Relaxed structures from a DFT study of Ce on Si's site in ZrSiO4 (I41/amd)

They can include metastable forms and reference structures, such as a clean host or a free molecule. Learned potentials proposed many of the starting structures, and made any amorphous part.

A periodic cell (CeO64Si15Zr16, charge +1, net moment 1 μB), relaxed in DD-RSH-CAM with forces of up to 0.14 eV/Å left:
96
Lattice="6.6226 -6.6226 5.988 6.6226 6.6226 5.988 -6.6226 -6.6226 5.988" pbc="T T T"
O -1.201 -1.598 2.671
O 1.213 -1.593 2.682
Si 0.001 -1.634 3.748
Zr 3.366 1.621 3.856
O 3.356 -2.866 4.188
O 3.347 -0.458 4.183
O 0.001 -2.864 4.81
O -0.016 -0.48 4.876
Zr 0.002 -4.951 5.262
Si 3.333 -1.658 5.258
O -4.525 -5.013 5.637
O 4.51 -5.025 5.617
O 2.101 -4.967 5.69
O -2.106 -4.948 5.691
O 4.572 1.651 5.709
O 2.148 1.64 5.801
O 2.12 -1.679 6.328
O 4.535 -1.574 6.334
O 6.568 -3.393 6.391
Si -3.335 -4.995 6.741
Si 3.335 -4.989 6.738
Zr -0.002 -1.698 6.711
Zr 6.626 5.039 6.72
Zr 6.61 -1.385 6.775
Si 3.374 1.651 6.813
O 6.628 -6.117 6.951
O -0.003 -6.179 7.139
O 0.004 -3.776 7.154
O 6.633 0.577 7.213
O 6.629 2.962 7.187
O -3.311 -6.195 7.818
O 3.335 -6.183 7.825
O -3.503 -3.787 7.817
O 3.441 -3.768 7.8
O 3.405 0.436 7.875
O 3.377 2.868 7.871
Zr -3.324 -8.272 8.238
Zr 3.336 -8.266 8.239
Si 0.008 -4.986 8.228
Ce 6.712 -4.464 8.204
Zr 3.292 -1.669 8.241
Si 6.626 1.792 8.284
O -1.211 -8.197 8.6
O 1.22 -8.171 8.59
O 7.794 -1.804 8.637
O -1.217 -1.727 8.624
O 1.209 -1.717 8.621
O 5.438 -1.758 8.65
O -1.192 -4.976 9.312
O 1.209 -4.983 9.31
O 5.425 1.708 9.354
O 7.827 1.712 9.354
Si 0.009 -8.194 9.63
O 7.969 -5.102 9.614
O 5.331 -5.001 9.567
Si -0.002 -1.732 9.679
Zr 3.307 -4.989 9.81
Si 6.62 -1.669 9.761
Zr 9.913 1.65 9.758
Zr 3.333 1.655 9.762
O 9.902 -0.481 10.139
O 3.268 -9.482 10.169
O 3.299 -7.073 10.172
O 3.281 -2.88 10.157
O 9.968 -2.888 10.161
O 3.334 -0.469 10.154
O 0.089 -9.663 10.355
O -0.004 -0.522 10.726
O -0.009 -7.12 10.82
O 0.004 -2.899 10.789
O 6.64 -2.91 10.78
O 6.633 -0.452 10.792
Zr -0.007 -11.722 11.049
Si 3.282 -8.278 11.244
Zr 0.019 -4.891 11.223
Si 3.311 -1.672 11.232
Si 9.94 -1.675 11.23
Zr 6.619 -5.037 11.342
O 2.072 -4.967 11.685
O 4.491 -4.994 11.774
O 4.488 -8.317 12.326
O 2.071 -8.203 12.313
O 2.102 -1.652 12.306
O 4.529 -1.692 12.29
O 8.73 -1.686 12.296
O 11.153 -1.648 12.299
Zr 6.629 -1.653 12.704
Si 3.263 -4.976 12.791
O 6.618 -6.226 13.149
O 6.626 -3.769 13.172
O 3.223 -6.194 13.851
O 3.265 -3.76 13.852
Zr 3.328 -8.292 14.224
Si 6.625 -5.009 14.199
O 5.395 -5.066 15.238
O 7.854 -5.078 15.237

A periodic cell (CeO64Si15Zr16), relaxed in DD-RSH-CAM with forces of up to 0.37 eV/Å left:
96
Lattice="6.6226 -6.6226 5.988 6.6226 6.6226 5.988 -6.6226 -6.6226 5.988" pbc="T T T"
O -1.203 -1.618 2.66
O 1.211 -1.592 2.691
Si -0.011 -1.65 3.748
O 1.43 1.331 3.773
Zr 3.424 1.61 3.921
O 3.305 -2.88 4.172
O 3.389 -0.475 4.168
O -0.007 -2.891 4.794
O -0.068 -0.51 4.899
Zr -0.001 -4.972 5.239
Si 3.299 -1.669 5.239
O 4.458 -5.037 5.577
O 2.079 -4.977 5.684
O -4.57 -4.936 5.703
O -2.126 -4.945 5.688
O 4.588 1.645 5.731
O 2.162 1.698 5.868
O 2.089 -1.663 6.305
O 4.493 -1.579 6.31
Zr 6.578 -1.55 6.56
Si 3.32 -4.98 6.73
O 6.292 -3.538 6.707
Zr -0.012 -1.7 6.725
Zr 6.617 5.032 6.692
Si -3.335 -4.994 6.752
Si 3.397 1.666 6.846
O 6.617 -6.19 6.918
O -0.004 -6.172 7.13
O 0 -3.773 7.137
O 6.643 0.471 7.17
O 6.638 2.89 7.178
O -3.337 -6.209 7.802
O 3.353 -6.172 7.818
O 3.377 -3.758 7.787
O -3.523 -3.814 7.863
O 3.385 0.447 7.897
O 3.422 2.88 7.898
Zr -3.318 -8.282 8.227
Zr 3.332 -8.26 8.233
Si 0.03 -4.974 8.222
Ce 7.007 -4.594 8.222
Zr 3.31 -1.665 8.239
Si 6.618 1.682 8.243
O -1.207 -8.207 8.57
O 1.227 -8.171 8.569
O 7.778 -1.873 8.604
O -1.234 -1.728 8.626
O 1.2 -1.704 8.618
O 5.382 -1.68 8.665
O 1.238 -4.954 9.288
O -1.18 -4.95 9.297
O 5.42 1.649 9.336
O 7.819 1.653 9.328
O 5.411 -4.969 9.546
Si 0.012 -8.196 9.621
Si -0.011 -1.692 9.682
Si 6.598 -1.683 9.714
Zr 9.892 1.642 9.74
Zr 3.383 -4.974 9.772
Zr 3.316 1.663 9.769
O 3.292 -2.871 10.146
O 9.881 -0.492 10.12
O 3.289 -9.481 10.16
O 3.318 -7.069 10.167
O 9.96 -2.897 10.167
O 3.281 -0.444 10.18
O 0.042 -9.431 10.599
O -0.009 -7.006 10.736
O -0.023 -0.457 10.692
O 0.002 -2.867 10.793
O 6.655 -2.915 10.766
O 6.648 -0.472 10.777
Zr -0.072 -11.589 11.096
Si 3.293 -8.282 11.231
Zr 0.063 -4.908 11.227
Si 3.299 -1.669 11.227
Si 9.933 -1.676 11.223
Zr 6.625 -5.04 11.364
O 2.103 -4.967 11.661
O 4.512 -4.992 11.76
O 2.072 -8.255 12.287
O 4.478 -8.333 12.333
O 2.098 -1.679 12.307
O 4.524 -1.686 12.275
O 8.733 -1.679 12.294
O 11.145 -1.652 12.286
Zr 6.633 -1.653 12.686
Si 3.279 -4.98 12.771
O 6.616 -6.207 13.191
O 6.619 -3.752 13.165
O 3.242 -6.203 13.827
O 3.267 -3.769 13.836
Zr 3.295 -8.297 14.22
Si 6.625 -4.967 14.221
O 5.386 -4.976 15.252
O 7.838 -4.973 15.279

A periodic cell (CeO64Si15Zr16, charge -1, net moment 1 μB), relaxed in DD-RSH-CAM with forces of up to 0.23 eV/Å left:
96
Lattice="6.6226 -6.6226 5.988 6.6226 6.6226 5.988 -6.6226 -6.6226 5.988" pbc="T T T"
O -1.2 -1.612 2.659
O 1.225 -1.596 2.712
Si -0.01 -1.654 3.747
O 1.467 1.179 3.86
Zr 3.394 1.595 3.957
O 3.314 -2.898 4.19
O 3.441 -0.503 4.154
O -0.01 -2.904 4.787
O -0.115 -0.538 4.916
Zr -0.002 -4.972 5.238
Si 3.295 -1.674 5.238
O 4.435 -5.075 5.561
O 2.068 -4.978 5.69
O -4.564 -4.906 5.716
O -2.123 -4.949 5.686
O 4.592 1.639 5.746
O 2.171 1.767 5.906
O 2.07 -1.653 6.285
O 4.466 -1.533 6.324
Zr 6.562 -1.572 6.521
O 6.164 -3.499 6.629
Si 3.317 -4.978 6.73
Zr -0.019 -1.7 6.727
Zr 6.62 5.091 6.689
Si -3.325 -4.992 6.757
O 6.604 -6.188 6.898
Si 3.41 1.684 6.865
O -0.01 -6.171 7.129
O -0.011 -3.775 7.139
O 6.64 0.471 7.163
O 6.642 2.893 7.178
O -3.326 -6.22 7.787
O 3.362 -6.168 7.818
O 3.374 -3.743 7.767
O -3.478 -3.812 7.871
O 3.372 0.459 7.907
O 3.451 2.896 7.916
Zr -3.316 -8.28 8.229
Zr 3.346 -8.245 8.233
Si 0.028 -4.976 8.231
Ce 7.144 -4.476 8.23
Zr 3.311 -1.661 8.235
Si 6.616 1.681 8.235
O -1.196 -8.218 8.556
O 1.242 -8.144 8.552
O 7.776 -1.839 8.594
O -1.232 -1.728 8.624
O 1.201 -1.71 8.612
O 5.369 -1.666 8.681
O -1.182 -4.954 9.303
O 1.241 -4.95 9.287
O 5.421 1.642 9.336
O 7.818 1.644 9.325
Si 0.028 -8.184 9.601
O 5.416 -4.982 9.563
Si -0.008 -1.692 9.679
Si 6.598 -1.673 9.71
Zr 9.891 1.636 9.736
Zr 3.446 -4.971 9.774
Zr 3.31 1.67 9.773
O 3.294 -2.863 10.142
O 9.876 -0.492 10.114
O 3.298 -9.477 10.163
O 3.319 -7.07 10.172
O 9.946 -2.891 10.164
O 3.273 -0.438 10.187
O 0.1 -9.424 10.559
O -0.013 -7.001 10.718
O -0.021 -0.453 10.672
O 0.005 -2.863 10.789
O 6.681 -2.904 10.761
O 6.647 -0.467 10.777
Zr -0.09 -11.576 11.125
Si 3.293 -8.28 11.235
Zr 0.068 -4.904 11.226
Si 3.3 -1.668 11.226
Si 9.933 -1.674 11.218
Zr 6.641 -5.056 11.322
O 2.108 -4.963 11.662
O 4.517 -4.991 11.778
O 2.076 -8.268 12.289
O 4.475 -8.337 12.34
O 2.105 -1.678 12.311
O 4.529 -1.69 12.266
O 8.738 -1.668 12.292
O 11.144 -1.651 12.28
Zr 6.638 -1.66 12.68
Si 3.278 -4.977 12.772
O 6.63 -6.203 13.19
O 6.625 -3.747 13.162
O 3.24 -6.201 13.828
O 3.261 -3.768 13.84
Zr 3.294 -8.298 14.221
Si 6.633 -4.96 14.22
O 5.388 -4.967 15.25
O 7.845 -4.965 15.281

A periodic cell (CeO64Si15Zr16, charge -4), relaxed in DD-RSH-CAM with forces of up to 0.15 eV/Å left:
96
Lattice="6.6226 -6.6226 5.988 6.6226 6.6226 5.988 -6.6226 -6.6226 5.988" pbc="T T T"
O -1.196 -1.594 2.656
O 1.239 -1.618 2.723
Si -0.005 -1.633 3.743
O 1.42 1.414 3.701
Zr 3.394 1.571 3.918
O 3.312 -2.926 4.213
O 3.355 -0.515 4.174
O -0.03 -2.878 4.783
O -0.074 -0.48 4.865
Zr -0.004 -4.957 5.243
Si 3.251 -1.698 5.26
O 4.388 -5.211 5.541
O -2.081 -5.012 5.66
O 2.041 -4.993 5.705
O -4.478 -4.919 5.677
O 4.572 1.627 5.739
O 2.148 1.635 5.858
O 2.003 -1.683 6.28
O 4.38 -1.535 6.369
O 5.929 -3.594 6.598
Si -3.268 -5.09 6.748
Si 3.307 -5.005 6.717
Zr 6.531 -1.647 6.711
Zr 6.633 5.148 6.702
Zr -0.077 -1.674 6.75
Si 3.381 1.647 6.84
O 6.747 -6.161 6.969
O -0.008 -3.78 7.146
O 6.627 0.541 7.15
O -0.009 -6.175 7.166
O 6.649 2.946 7.194
O -3.241 -6.336 7.753
O 3.368 -6.18 7.818
O 3.333 -3.765 7.752
O -3.273 -3.93 7.862
O 3.357 0.451 7.914
O 3.395 2.883 7.865
Ce 7.441 -4.047 8.016
Zr 3.341 -8.257 8.227
Si 0.041 -4.973 8.249
Zr 3.269 -1.673 8.228
Si 6.617 1.723 8.23
Zr -3.306 -8.332 8.251
O -1.182 -8.271 8.611
O 1.253 -8.164 8.572
O -1.22 -1.773 8.613
O 1.196 -1.688 8.641
O 7.702 -1.567 8.692
O 5.269 -1.617 8.756
O -1.163 -4.983 9.327
O 1.263 -4.947 9.283
O 5.411 1.678 9.319
O 7.808 1.674 9.338
O 5.458 -4.807 9.496
Si 0.059 -8.24 9.663
Zr 3.515 -4.956 9.732
Si -0.038 -1.725 9.69
Zr 9.904 1.559 9.71
Si 6.522 -1.63 9.761
Zr 3.291 1.659 9.768
O 3.312 -9.472 10.127
O 3.362 -7.064 10.138
O 3.275 -2.871 10.147
O 9.861 -0.515 10.137
O 9.917 -2.948 10.228
O 3.251 -0.442 10.217
O 0.188 -9.518 10.553
O 0.013 -7.03 10.722
O -0.069 -0.495 10.708
O 0.008 -2.905 10.785
O 6.666 -2.825 10.85
O 6.552 -0.427 10.844
Zr -0.109 -11.584 11.235
Si 3.307 -8.271 11.211
Zr 0.075 -4.959 11.239
Zr 6.632 -5.004 11.223
Si 3.293 -1.684 11.236
Si 9.927 -1.688 11.225
O 2.119 -4.959 11.649
O 4.522 -5.004 11.746
O 2.095 -8.255 12.243
O 4.517 -8.335 12.261
O 2.102 -1.706 12.316
O 4.524 -1.734 12.278
O 8.734 -1.659 12.309
O 11.136 -1.654 12.296
Zr 6.629 -1.656 12.725
Si 3.283 -4.993 12.759
O 6.6 -6.205 13.168
O 6.645 -3.757 13.163
O 3.221 -6.177 13.83
O 3.281 -3.768 13.815
Zr 3.15 -8.415 14.2
Si 6.624 -4.978 14.22
O 5.369 -4.969 15.232
O 7.853 -5.023 15.258

A periodic cell (CeO64Si15Zr16, charge -3, net moment 3 μB), relaxed in DD-RSH-CAM with forces of up to 0.14 eV/Å left:
96
Lattice="6.6226 -6.6226 5.988 6.6226 6.6226 5.988 -6.6226 -6.6226 5.988" pbc="T T T"
O -1.211 -1.615 2.661
O 1.201 -1.627 2.718
Si -0.033 -1.667 3.76
O 1.35 0.969 3.919
Zr 3.378 1.591 3.873
O 3.421 -0.561 4.12
O 3.297 -2.939 4.202
O -0.011 -2.936 4.773
O -0.228 -0.592 4.95
Zr 0.017 -4.982 5.23
Si 3.278 -1.696 5.228
O 4.458 -5.06 5.583
O -2.084 -5.006 5.645
O 2.076 -4.986 5.695
O -4.517 -4.925 5.665
O 4.572 1.679 5.756
O 2.102 1.834 5.922
O 2.05 -1.654 6.274
O 4.455 -1.564 6.312
Zr 6.56 -1.593 6.553
Si -3.283 -5.036 6.715
Si 3.327 -4.974 6.73
O 6.22 -3.533 6.707
Zr 6.625 5.12 6.713
Zr -0.065 -1.711 6.752
Si 3.369 1.714 6.832
O 6.685 -6.159 6.938
O 0.01 -6.186 7.137
O 0.019 -3.79 7.127
O 6.619 0.476 7.149
O 6.645 2.9 7.182
O -3.338 -6.269 7.74
O 3.365 -6.166 7.814
O -3.383 -3.877 7.807
O 3.361 -3.735 7.758
O 3.34 0.476 7.876
O 3.433 2.906 7.914
Zr -3.331 -8.292 8.244
Zr 3.34 -8.244 8.237
Si 0.062 -4.981 8.23
Zr 3.288 -1.654 8.219
Si 6.615 1.681 8.223
Ce 7.36 -4.389 8.324
O -1.203 -8.223 8.554
O 1.229 -8.172 8.579
O 7.669 -1.797 8.563
O -1.159 -1.724 8.615
O 1.237 -1.699 8.639
O 5.294 -1.629 8.714
O -1.125 -4.954 9.308
O 1.282 -4.955 9.272
O 5.416 1.634 9.314
O 7.812 1.637 9.32
O 5.418 -4.934 9.521
Si 0.005 -8.196 9.618
Si 0.016 -1.685 9.694
Si 6.545 -1.665 9.711
Zr 9.906 1.607 9.72
Zr 3.308 1.667 9.75
Zr 3.475 -4.962 9.769
O 3.283 -2.864 10.146
O 3.301 -9.481 10.155
O 3.317 -7.074 10.159
O 9.963 -2.854 10.184
O 3.258 -0.434 10.181
O 9.873 -0.437 10.185
O 0.037 -9.439 10.581
O -0.025 -7.011 10.725
O 6.682 -2.905 10.746
O -0.012 -0.446 10.698
O 0.023 -2.853 10.806
O 6.629 -0.47 10.787
Zr -0.076 -11.571 11.184
Si 3.286 -8.283 11.231
Zr 0.033 -4.902 11.214
Si 3.294 -1.666 11.221
Si 9.938 -1.655 11.232
Zr 6.64 -5.109 11.299
O 2.083 -4.95 11.664
O 4.494 -4.989 11.754
O 2.034 -8.271 12.233
O 4.535 -1.688 12.246
O 4.468 -8.354 12.315
O 2.101 -1.678 12.305
O 8.739 -1.662 12.314
O 11.146 -1.624 12.305
Zr 6.637 -1.678 12.683
Si 3.262 -4.957 12.764
O 6.627 -6.207 13.2
O 6.588 -3.738 13.178
O 3.239 -6.135 13.841
O 3.268 -3.729 13.815
Zr 3.275 -8.327 14.238
Si 6.623 -4.959 14.225
O 5.394 -4.971 15.27
O 7.84 -4.955 15.279

A periodic cell (CeO64Si15Zr16, charge -4), relaxed in DD-RSH-CAM:
96
Lattice="6.6226 -6.6226 5.988 6.6226 6.6226 5.988 -6.6226 -6.6226 5.988" pbc="T T T"
O -1.207 -1.607 2.66
O 1.217 -1.629 2.721
Si -0.023 -1.658 3.751
O 1.312 1.081 3.824
Zr 3.37 1.59 3.864
O 3.377 -0.572 4.133
O 3.295 -2.955 4.209
O -0.02 -2.921 4.769
O -0.184 -0.566 4.925
Zr 0.003 -4.966 5.239
Si 3.255 -1.714 5.239
O 4.404 -5.154 5.552
O -2.092 -5.009 5.641
O 2.048 -4.989 5.709
O -4.523 -4.914 5.689
O 4.576 1.677 5.76
O 2.111 1.762 5.899
O 2.014 -1.674 6.269
O 4.397 -1.592 6.345
Zr 6.559 -1.599 6.618
Si -3.279 -5.043 6.722
Si 3.312 -4.993 6.726
O 6.049 -3.659 6.653
Zr 6.632 5.133 6.703
Zr -0.06 -1.7 6.752
Si 3.371 1.691 6.828
O 6.711 -6.176 6.95
O 0.007 -3.79 7.132
O 6.634 0.535 7.145
O 0.003 -6.185 7.156
O 6.646 2.945 7.199
O -3.309 -6.281 7.74
O 3.362 -6.177 7.818
O -3.342 -3.877 7.807
O 3.34 -3.753 7.756
O 3.347 0.465 7.885
O 3.406 2.897 7.898
Zr 3.343 -8.249 8.233
Si 0.062 -4.979 8.241
Ce 7.353 -4.237 8.233
Zr 3.295 -1.669 8.211
Si 6.613 1.716 8.225
Zr -3.321 -8.297 8.254
O -1.188 -8.245 8.581
O 1.243 -8.186 8.568
O -1.16 -1.744 8.615
O 1.241 -1.701 8.642
O 5.313 -1.656 8.723
O 7.718 -1.682 8.661
O -1.119 -4.957 9.321
O 1.291 -4.946 9.267
O 5.407 1.656 9.31
O 7.802 1.661 9.335
O 5.413 -4.884 9.515
Si 0.038 -8.221 9.639
Si 0.015 -1.707 9.694
Si 6.551 -1.624 9.744
Zr 9.892 1.593 9.714
Zr 3.479 -4.961 9.763
Zr 3.294 1.665 9.752
O 3.318 -9.48 10.148
O 3.291 -2.86 10.146
O 3.34 -7.075 10.15
O 9.959 -2.863 10.192
O 9.872 -0.451 10.165
O 3.272 -0.433 10.192
O 0.109 -9.483 10.567
O 0.024 -7.016 10.706
O -0.027 -0.47 10.697
O 0.033 -2.875 10.8
O 6.68 -2.871 10.771
O 6.582 -0.439 10.826
Zr -0.119 -11.575 11.192
Si 3.31 -8.28 11.23
Zr 0.036 -4.934 11.227
Si 3.303 -1.667 11.227
Si 9.936 -1.658 11.225
Zr 6.639 -5.088 11.26
O 2.094 -4.936 11.655
O 4.5 -4.996 11.758
O 2.105 -8.258 12.263
O 4.518 -8.344 12.289
O 2.11 -1.679 12.308
O 4.537 -1.7 12.261
O 8.735 -1.651 12.305
O 11.14 -1.628 12.305
Zr 6.635 -1.675 12.703
Si 3.263 -4.955 12.761
O 6.619 -6.21 13.19
O 6.608 -3.743 13.176
O 3.225 -6.13 13.839
O 3.269 -3.728 13.813
Zr 3.269 -8.324 14.221
Si 6.624 -4.968 14.22
O 5.382 -4.973 15.251
O 7.849 -4.985 15.264

A periodic cell (CeO64Si15Zr16, charge -2), relaxed in DD-RSH-CAM:
96
Lattice="6.6226 -6.6226 5.988 6.6226 6.6226 5.988 -6.6226 -6.6226 5.988" pbc="T T T"
O -1.195 -1.609 2.662
O 1.241 -1.614 2.706
Si 0.004 -1.641 3.738
O 1.406 1.394 3.705
Zr 3.369 1.6 3.917
O 3.337 -2.904 4.215
O 3.364 -0.497 4.162
O -0.013 -2.879 4.791
O -0.061 -0.493 4.874
Zr -0.018 -4.954 5.245
Si 3.284 -1.671 5.258
O 4.36 -5.251 5.536
O 2.029 -4.97 5.701
O -4.559 -4.921 5.726
O -2.123 -4.939 5.691
O 4.569 1.633 5.733
O 2.155 1.661 5.855
O 2.043 -1.672 6.29
O 4.412 -1.49 6.371
O 5.84 -3.592 6.486
Si 3.291 -5.009 6.722
Zr -0.017 -1.682 6.726
Zr 6.558 -1.692 6.651
Zr 6.631 5.092 6.696
Si -3.321 -5.003 6.76
Si 3.387 1.651 6.843
O 6.649 -6.183 6.957
O -0.023 -6.169 7.146
O -0.024 -3.768 7.151
O 6.626 0.489 7.169
O 6.637 2.912 7.187
O -3.288 -6.225 7.798
O 3.343 -6.178 7.836
O 3.34 -3.762 7.756
O -3.497 -3.816 7.865
O 3.362 0.45 7.916
O 3.394 2.879 7.884
Ce 7.075 -4.258 8.063
Zr -3.297 -8.29 8.245
Zr 3.349 -8.257 8.229
Si 0.021 -4.973 8.242
Zr 3.306 -1.673 8.23
Si 6.607 1.691 8.233
O 1.257 -8.156 8.543
O -1.174 -8.264 8.609
O -1.226 -1.736 8.625
O 1.205 -1.706 8.625
O 5.424 -1.762 8.686
O 7.847 -1.764 8.717
O -1.195 -4.961 9.305
O 1.243 -4.949 9.285
O 5.406 1.665 9.334
O 7.808 1.654 9.331
O 5.424 -4.867 9.505
Si 0.077 -8.226 9.647
Si -0.01 -1.727 9.693
Zr 9.885 1.617 9.737
Zr 3.438 -4.967 9.756
Si 6.622 -1.654 9.761
Zr 3.285 1.669 9.772
O 3.3 -2.863 10.146
O 9.884 -0.512 10.095
O 3.31 -9.476 10.157
O 3.339 -7.07 10.173
O 9.977 -2.909 10.179
O 3.314 -0.444 10.19
O 0.254 -9.485 10.563
O 0.032 -7.017 10.71
O -0.044 -0.499 10.702
O 0.013 -2.906 10.786
O 6.678 -2.865 10.831
O 6.601 -0.436 10.804
Zr -0.125 -11.6 11.165
Si 3.306 -8.281 11.241
Zr 0.055 -4.969 11.245
Si 3.316 -1.67 11.235
Si 9.945 -1.678 11.215
Zr 6.64 -5.019 11.269
O 2.116 -4.963 11.658
O 4.524 -4.985 11.751
O 2.131 -8.267 12.333
O 4.514 -8.326 12.318
O 2.117 -1.669 12.311
O 4.532 -1.697 12.294
O 8.742 -1.655 12.28
O 11.145 -1.652 12.292
Zr 6.643 -1.658 12.713
Si 3.289 -4.972 12.761
O 6.604 -6.207 13.17
O 6.647 -3.757 13.164
O 3.265 -6.19 13.823
O 3.268 -3.762 13.83
Zr 3.299 -8.29 14.214
Si 6.624 -4.976 14.219
O 5.368 -4.96 15.234
O 7.847 -5.026 15.266

A periodic cell (CeO64Si15Zr16, charge -2, net moment 2 μB), relaxed in DD-RSH-CAM with forces of up to 0.20 eV/Å left:
96
Lattice="6.6226 -6.6226 5.988 6.6226 6.6226 5.988 -6.6226 -6.6226 5.988" pbc="T T T"
O -1.196 -1.602 2.664
O 1.239 -1.611 2.71
Si 0.001 -1.645 3.741
O 1.428 1.308 3.77
Zr 3.368 1.588 3.931
O 3.331 -2.913 4.209
O 3.387 -0.512 4.161
O -0.015 -2.887 4.79
O -0.072 -0.514 4.892
Zr -0.023 -4.956 5.249
Si 3.281 -1.685 5.253
O 4.366 -5.228 5.527
O 2.033 -4.972 5.703
O -4.569 -4.911 5.716
O -2.134 -4.943 5.692
O 4.577 1.632 5.74
O 2.159 1.671 5.887
O 2.043 -1.68 6.287
O 4.413 -1.521 6.363
O 5.907 -3.622 6.498
Zr 6.557 -1.603 6.592
Si 3.299 -5.005 6.723
Zr -0.019 -1.693 6.728
Zr 6.63 5.116 6.691
Si -3.338 -4.998 6.762
O 6.642 -6.178 6.922
Si 3.398 1.654 6.855
O -0.026 -6.173 7.143
O -0.025 -3.774 7.15
O 6.634 0.515 7.167
O 6.635 2.927 7.19
O -3.3 -6.225 7.794
O 3.345 -6.179 7.829
O 3.352 -3.765 7.761
O -3.483 -3.811 7.868
O 3.38 0.448 7.921
O 3.409 2.882 7.894
Ce 7.073 -4.272 8.147
Zr -3.302 -8.287 8.24
Zr 3.351 -8.254 8.229
Si 0.018 -4.978 8.241
Zr 3.313 -1.676 8.228
Si 6.606 1.71 8.238
O 1.255 -8.149 8.531
O -1.177 -8.26 8.595
O -1.225 -1.738 8.624
O 1.209 -1.709 8.622
O 5.419 -1.737 8.674
O 7.845 -1.746 8.698
O -1.192 -4.964 9.309
O 1.238 -4.949 9.285
O 5.407 1.67 9.339
O 7.805 1.662 9.337
Si 0.073 -8.22 9.627
O 5.403 -4.932 9.558
Si -0.006 -1.719 9.686
Si 6.62 -1.641 9.742
Zr 9.873 1.613 9.735
Zr 3.436 -4.975 9.77
Zr 3.289 1.669 9.777
O 3.302 -2.865 10.145
O 9.886 -0.514 10.098
O 3.31 -9.475 10.158
O 3.33 -7.072 10.17
O 9.968 -2.914 10.181
O 3.31 -0.445 10.191
O 0.24 -9.479 10.542
O 0.029 -7.017 10.702
O -0.038 -0.483 10.684
O 0.012 -2.893 10.786
O 6.682 -2.874 10.792
O 6.601 -0.436 10.801
Zr -0.134 -11.585 11.128
Si 3.309 -8.279 11.239
Zr 0.054 -4.945 11.241
Si 3.313 -1.671 11.233
Si 9.943 -1.682 11.214
Zr 6.637 -5.048 11.294
O 2.108 -4.96 11.663
O 4.518 -4.988 11.776
O 4.515 -8.329 12.317
O 2.135 -8.25 12.327
O 2.115 -1.67 12.308
O 4.533 -1.701 12.287
O 8.737 -1.66 12.275
O 11.143 -1.652 12.29
Zr 6.641 -1.66 12.702
Si 3.278 -4.972 12.771
O 6.605 -6.214 13.177
O 6.644 -3.755 13.157
O 3.253 -6.189 13.832
O 3.256 -3.761 13.837
Zr 3.3 -8.294 14.21
Si 6.629 -4.973 14.209
O 5.378 -4.96 15.234
O 7.848 -5.018 15.257

A periodic cell (CeO64Si15Zr16, charge +1, net moment 1 μB), relaxed in HSE06 with forces of up to 0.32 eV/Å left:
96
Lattice="6.6226 -6.6226 5.988 6.6226 6.6226 5.988 -6.6226 -6.6226 5.988" pbc="T T T"
O -1.21 -1.598 2.671
O 1.219 -1.593 2.681
Si 0 -1.634 3.748
Zr 3.367 1.617 3.841
O 3.357 -2.877 4.184
O 3.349 -0.454 4.18
O 0 -2.873 4.809
O -0.019 -0.481 4.884
Zr 0.002 -4.952 5.263
Si 3.336 -1.661 5.255
O -4.533 -5.012 5.634
O 4.52 -5.027 5.613
O 2.098 -4.964 5.692
O -2.101 -4.949 5.694
O 4.576 1.651 5.701
O 2.133 1.641 5.792
O 2.118 -1.684 6.329
O 4.551 -1.578 6.326
O 6.566 -3.399 6.403
Si -3.339 -4.996 6.742
Si 3.342 -4.991 6.738
Zr -0.002 -1.697 6.713
Zr 6.625 5.056 6.723
Zr 6.613 -1.364 6.763
Si 3.37 1.65 6.805
O 6.627 -6.109 6.969
O -0.001 -6.188 7.138
O 0.005 -3.769 7.152
O 6.631 0.577 7.216
O 6.628 2.975 7.184
O -3.309 -6.197 7.827
O 3.33 -6.19 7.828
O -3.51 -3.783 7.823
O 3.458 -3.766 7.805
O 3.411 0.424 7.865
O 3.374 2.874 7.864
Zr -3.322 -8.277 8.24
Zr 3.331 -8.272 8.238
Si 0.011 -4.986 8.226
Ce 6.724 -4.423 8.216
Zr 3.294 -1.668 8.239
Si 6.625 1.804 8.286
O -1.219 -8.199 8.609
O 1.227 -8.174 8.601
O 5.437 -1.76 8.64
O 7.804 -1.787 8.633
O -1.224 -1.726 8.627
O 1.22 -1.717 8.625
O -1.2 -4.97 9.307
O 1.219 -4.976 9.306
O 5.416 1.711 9.355
O 7.834 1.714 9.354
Si 0.007 -8.209 9.648
O 7.957 -5.147 9.608
O 5.339 -5.041 9.56
Si 0 -1.727 9.683
Zr 3.306 -4.992 9.803
Si 6.621 -1.663 9.759
Zr 9.916 1.648 9.755
Zr 3.328 1.653 9.756
O 9.898 -0.474 10.14
O 3.267 -9.495 10.167
O 3.296 -7.07 10.17
O 3.289 -2.888 10.154
O 9.958 -2.897 10.157
O 3.342 -0.463 10.151
O 0.07 -9.651 10.409
O -0.002 -0.508 10.73
O -0.008 -7.086 10.815
O 0.004 -2.898 10.794
O 6.641 -2.924 10.769
O 6.628 -0.442 10.792
Zr -0.008 -11.715 11.056
Si 3.281 -8.283 11.241
Zr 0.018 -4.885 11.221
Si 3.313 -1.674 11.232
Si 9.937 -1.677 11.23
Zr 6.62 -5.048 11.347
O 2.066 -4.97 11.679
O 4.502 -4.989 11.766
O 4.492 -8.323 12.326
O 2.059 -8.213 12.308
O 4.537 -1.693 12.293
O 8.718 -1.689 12.296
O 2.096 -1.648 12.305
O 11.157 -1.647 12.298
Zr 6.628 -1.657 12.713
Si 3.264 -4.976 12.784
O 6.617 -6.237 13.156
O 6.626 -3.757 13.174
O 3.22 -6.203 13.844
O 3.264 -3.754 13.847
Zr 3.328 -8.291 14.225
Si 6.626 -5.006 14.199
O 5.385 -5.065 15.235
O 7.864 -5.079 15.235
